Simulation summary

crystal  symmetry  case  method  remark  result  measured
tetragonal Sc6Ru4CuAu  I4/mmm  shear strain of +4.5% between the [100] and [001] directions  GGA-PBEsol  -  calculated energy gap 0.00 eV  -
Cs2RbNbOF5  I4mm  +2% biaxial strain in the (100) plane  r²SCAN  -  unit-cell edge length c 9.538 Å; crystallographic density Dx 4.342 g cm⁻³; nearest-neighbor distance averaged over all atoms 2.315 Å; smallest first-neighbour distance of oxygen 1.784 Å; distance from oxygen to the furthest atom in its first coordination sphere 1.784 Å; perpendicular strain ε⊥ along the (100) normal -1.928 %  -
trigonal CdPbTeO6  P312  -  r²SCAN  -  density of electronic states g(E) within roughly 0.2 eV on either side of the Fermi level 0.297 states/eV per atom  -
orthorhombic MgScNO  Pbcm  under 6 GPa  LAK  doubtful  harmonic mean of the directional hole effective masses 0.526 m_0  -
Ta5Cr2  R-3m  -  optPBE-vdW  -  volume 16.4 A^3/atom  -
monoclinic Mg3AsCl3  Pm  -  r²SCAN  -  calculated energy gap 2.06 eV  -
tetragonal Cs2MnF2Cl4  I4/mmm  -  DD-RSH-CAM  -  net magnetic moment μ 0.33 μB per atom  -
cubic NaRhAs  P213  -  WC  -  E_form -0.18 eV per atom  -
Y6ScInN8  P2/m  -  evGW@r2SCAN  -  photon energy at which the absorption coefficient reaches 10 μm⁻¹ 2.012 eV; reflectance (589 nm) 29.56 %; refractive index at 589 nm 3.273; extinction coefficient κ (λ = 589 nm) 0.570; refractive index at 193 nm 2.527; extinction coefficient κ (λ = 193 nm) 1.276  -
hexagonal UHg2  P6/mmm  -  GGA-PBEsol  -  crystallographic density Dx 16.18 g cm⁻³; nearest-neighbor distance averaged over all atoms 2.934 Å; unit-cell parameter a 5.061 Å; unit-cell edge length c 2.957 Å; average Hg-site bond length (11 nearest neighbors) 3.121 Å  density 15.29 g/cm³ (hexagonal), a = 4.98, c = 3.22 Å (AlB2 type)
C6H12S2  P-1  at 1.5 GPa  HSE06+D3  -  calculated energy gap 3.30 eV  -
Nd2FeRhO6  P4/mmm  -  GGA-PBEsol  -  net magnetic moment μ 0.98 μB per atom  -
orthorhombic silicon monotelluride  Cmc21  uniaxial [001] strain of +1.5%, laterally clamped  TASK  -  harmonic mean of the directional hole effective masses 0.691 m_0  -
tetragonal Ti2Co3Al  P4/mmm  -  HSE12s  doubtful  net magnetic moment μ 0.45 μB per atom  -
orthorhombic Ag5Al6  Immm  -  r²SCAN  -  volume 17.0 A^3/atom  -
Cd2ZnS2Se  P3m1  at 1.5 GPa  WC  -  harmonic mean of the directional hole effective masses 0.243 m_0  -
tetragonal lead iron tantalate  P4/mmm  -3.6% (110) biaxial strain, out-of-plane dimension fixed  r²SCAN  not the ground state  nearest-neighbor distance averaged over all atoms 2.079 Å; smallest first-neighbour distance of iron 1.957 Å; distance from iron to the furthest atom in its first coordination sphere 1.969 Å  -
wurtzite zinc telluride  P63mc  -0.8% (10-10) biaxial strain  CHGNet 0.3.0 (machine-learned potential)  -  strain energy Es 0.496 meV atom⁻¹; average in-plane normal stress (+ tensile, − compressive) -0.372 GPa  -
orthorhombic ScGa2YN4  Pmm2  -  GGA-PBEsol  -  longitudinal wave speed cL in a polycrystal 6.369 km/s; shear sound speed (polycrystalline) 2.882 km/s; Debye temperature ΘD from the average sound velocity 405.5 K  -
NiTa2O6  P42/mnm  -  rSCAN  -  highest spin moment of any atom 1.689 μB  ordered moment 1.6 μB (for Ni, 1.5 K, neutron powder diffraction)
rhombohedral MnHgTe2  R-3m  FM configuration  GGA-PBEsol  -  net magnetic moment μ 0.77 μB per atom  -
trigonal Sc3NiZn2  P-3m1  under 9 GPa  vdW-DF2  -  volume 16.9 A^3/atom  -
orthorhombic Co2Pd2Pt3  Imm2  -  EAM (force field)  -  K0 261 GPa  -
Ta3Co4Ge2Si2  Immm  -  HSE  -  density of electronic states g(E) within roughly 0.4 eV on either side of the Fermi level 0.294 states/eV per atom  -
rhombohedral LuGaF6  R-3  -  DD-r2SCANH  -  calculated Eg^dir 12.55 eV  -
rhombohedral Pb2CoTeO6  R-3  +2.4% uniaxial deformation along [0001]  r²SCAN  -  highest spin moment of any atom 2.698 μB; strain energy Es 3.702 meV atom⁻¹; applied uniaxial stress (σ > 0 for tension) 3.964 GPa  Pb2CoTeO6 (P21/c): ordered moment 2.43 μB (for Co, at 5 K, by neutron diffraction, on a powder)
tetragonal KAuSe2  P4/mbm  -  GGA-PBEsol  -  arithmetic mean of the Voigt and Reuss shear moduli 11.39 GPa; Hill Young's modulus EH 29.45 GPa; elastic modulus C11 30.07 GPa; elastic modulus C12 14.08 GPa; elastic modulus C13 13.32 GPa  -
orthorhombic Pt2GeSn  Pmmn  -  OFR2  -  calculated energy gap 0.00 eV  -
rhombohedral PtNi2Ge4  R-3m  -2.4% (0001) biaxial strain  r²SCAN  -  density of electronic states g(E) within roughly 0.2 eV on either side of the Fermi level 0.323 states/eV per atom; strain energy Es 16.19 meV atom⁻¹; average in-plane normal stress (+ tensile, − compressive) -7.340 GPa  -
tetragonal dilead molybdate  I4mm  -  G0W0+BSE  -  lowest direct exciton binding energy 1.208 eV; photon energy of the first optically allowed exciton resonance 3.269 eV; RI at 589 nm (incl. excitons) 2.205  Pb2MoO5 (C2/m): refractive index 2.226 (mean index)
rhombohedral Bi2RuFeO6  R-3m  -  MACE-MPA-0 (machine-learned potential)  -  volume 13.5 A^3/atom  -
trigonal Cu2TeSe6  P-31m  -  GGA-PBEsol  -  E_form -0.01 eV per atom  -